Crystal	Space group	Case	Functional	Remark	Result	observed
gallium monophosphide	P6̄m2, hexagonal	-	r²SCAN+rVV10	-	calculated energy gap 1.24 eV	GaP (phase not stated): band gap = 2.26 eV (indirect, approximate)
Y₂GaVO₇	Cm, monoclinic	-0.75% uniaxial strain along [010]	DFT (PBEsol)	-	longest V bond length in the first coordination shell 1.742 angstrom; mean transverse normal strain 0.278 %	-
VZr	Pm3̄m, cubic	-1.2% uniaxial strain along [001]	DFT (PBE)	-	magnetic moment per atom 0.00 μ_B/atom	-
HfMn₄Al₈	I4/mmm, tetragonal	+1.5% shear strain between [110] and [001]	MACE-MPA-0 (machine-learned potential)	-	E_strain 0.666 meV/atom; τ 0.993 GPa	-
TiNb₃Co₈	P4̄m2, tetragonal	-	DFT (LDA)	-	N(E) within ~0.4 eV of EF 1.547 states/eV per atom; spin polarisation of the electronic states near the Fermi level -1.61 %; largest local magnetic moment (spin contribution) 0.071 Bohr magnetons	-
InGaS₃	R3̄, rhombohedral	-	DFT (PBE)	-	C33 122.1 GPa; C44 18.00 GPa; Poisson's ratio νH in the Hill approximation 0.352; longitudinal sound speed in the polycrystalline material 4.929 km/s; polycrystalline shear wave velocity 2.354 km/s; Debye characteristic temperature from elastic data 286.7 K	-
Mo2Se3Te	P3m1	-1% uniaxial strain along [11-20]	MACE-MPA-0+D3(BJ) (machine-learned potential)	-	volume 21.2 Å³/atom	-
InGa₄AlN₆	P3m1, trigonal	-1% uniaxial strain along [0001]	revPBE	-	calculated minimum direct energy gap 1.197 eV	-
PdNi	P4/nmm, tetragonal	-	DFT (r2SCAN)	-	magnetic moment per atom 0.50 μ_B/atom	-
Y2CNIBr	-	sheet	DFT (PBEsol)	-	calculated energy gap 0.00 eV	-
AlN	-	sheet, -1.6% uniaxial strain along a shortest lattice vector	DFT (PBEsol)	-	⟨dNN⟩ 1.790 angstrom; distance between the outermost atomic planes 0.000 angstrom; min. N–1NN distance 1.790 angstrom; longest N bond length in the first coordination shell 1.795 angstrom; resulting in-plane strain in the transverse direction 0.749 %	-
IrCo12Ga2Sn	P4/mmm	-	DFT (PBE)	-	ΔHf 0.02 eV atom⁻¹	-
TiWO₅	Pmn2₁, orthorhombic	-1% biaxial strain in the (001) plane	DFT (PBE)	-	E_strain 1.912 meV/atom; average in-plane stress (tensile positive) -2.305 GPa	-
ordered WS₁.₂₅Se₀.₇₅	Cm, monoclinic	Cm order with 25% unlike pairs	MACE-MPA-0+D3(BJ) (machine-learned potential)	-	volume 18.7 Å³/atom	-
MoSiC₂	P3m1, trigonal	-1.5% uniaxial strain along [0001]	DFT (PBEsol)	-	N(E) within ~0.2 eV of EF 0.323 states/eV per atom; average Fermi velocity 3.411 10⁵ m/s; E_strain 3.224 meV/atom; σ_uniaxial (tensile > 0) -5.909 GPa	-
Pt4SSe4Te3	Pm	+3.6% shear strain between [010] and [001]	PBE+D3(BJ)	-	E_strain 3.602 meV/atom; τ 1.538 GPa	-
WMoN2	Pmm2	+6.75% shear strain between [010] and [100]	DFT (PBEsol)	-	N(E) within ~0.2 eV of EF 0.531 states/eV per atom; average Fermi velocity 5.178 10⁵ m/s; E_strain 18.61 meV/atom; τ 8.529 GPa	-
Sn₂Si₄C₃Ge₃	P3m1, trigonal	at 1 GPa	DFT (LDA)	-	calculated energy gap 0.00 eV	-
ilmenite magnesium titanium trioxide	-	-	GW (G₀W₀@PBE)	-	calculated minimum direct energy gap 5.654 eV	band gap = 3.7 eV (298 K)
ordered PtSe₀.₅Te₁.₅	Pm, monoclinic	-	r²SCAN+rVV10	doubtful: it includes the strain energy of another functional's geometry	ΔHf -0.42 eV atom⁻¹	-
ordered Mg₀.₂₅Zn₀.₇₅O	I4̄2m, tetragonal	-1.5% biaxial strain in the (100) plane	DFT (r2SCAN)	-	E_strain 1.779 meV/atom; average in-plane stress (tensile positive) -1.654 GPa	-
TaMoS₂Se₂	P6̄m2, hexagonal	-	PBE+D3(BJ)	-	unit cell dimension a 3.289 angstrom; c lattice constant 12.31 angstrom; crystal density 7.183 g/cm^3; ⟨dNN⟩ 2.496 angstrom	-
W4S3Se2Te3	Pm	+3% biaxial strain in the (001) plane, other dimensions held	r²SCAN+rVV10	-	⟨dNN⟩ 2.556 angstrom; min. Se–1NN distance 2.517 angstrom; longest Se bond length in the first coordination shell 2.577 angstrom	-
ordered In₀.₅Ga₀.₅P₀.₇₅Sb₀.₂₅	Amm2, orthorhombic	+3% biaxial strain in the (010) plane, other dimensions held	DFT (PBEsol)	-	E_strain 19.33 meV/atom; average in-plane stress (tensile positive) 3.999 GPa	-
Hf₂ZrSiO₈	Cm, monoclinic	-	GLLB-SC	doubtful	electron effective mass 5.13 m₀	-
TiVFe2	P4/mmm	+3.6% uniaxial strain along [001]	DFT (PBE)	-	magnetic moment per atom 0.18 μ_B/atom	-
Se	P3121	-	DFT (LDA)	doubtful: it includes the strain energy of another functional's geometry	energy per atom referenced to the C2/m structure -71.04 meV/atom	-
GaAlNP	Pmm2, orthorhombic	-	DFT (r2SCAN)	doubtful	N(E) within ~0.2 eV of EF 0.016 states/eV per atom	-
ordered Mg₀.₆₂₅Zn₀.₃₇₅Se₀.₇₅Te₀.₂₅	P1, triclinic	P1 order with 50% unlike pairs	revPBE	-	calculated minimum direct energy gap 1.673 eV	-
H2CoSeO5	C2/c	-	MACE-MPA-0 (machine-learned potential)	-	volume 11.2 Å³/atom	-
anhydrous lithium hydroxide	P4/nmm, tetragonal	-1% biaxial strain in the (001) plane	DFT (LDA)	-	volume 7.9 Å³/atom	unstrained LiOH (P4/nmm): volume = 9.08 Å³/atom (diffraction)
HfTaSi₄	P2/c, monoclinic	-	MACE-MPA-0 (machine-learned potential)	-	VRH shear modulus G 109.4 GPa; Young's modulus (Voigt–Reuss–Hill average) 274.0 GPa	-